Computed values

Crystal	Space group	Case	Theory	V/N [Å³/atom]	experimental value
spinel Mg₂GeO₄	-	-3% axial strain in the [001] direction	BLYP	10.5	unstrained Mg2GeO4 (Fd-3m): volume 10.01 Å³/atom (diffraction)
HgCdTe2	Cm	-	HSE	35.3	-
Ba5In	P4/mmm	-2.4% biaxial strain in the (100) plane	r²SCAN+SOC	55.1	-
wurtzite MgTe	P6₃mc, no. 186	-	BLYP	36.3	volume 32.42 Å³/atom (diffraction)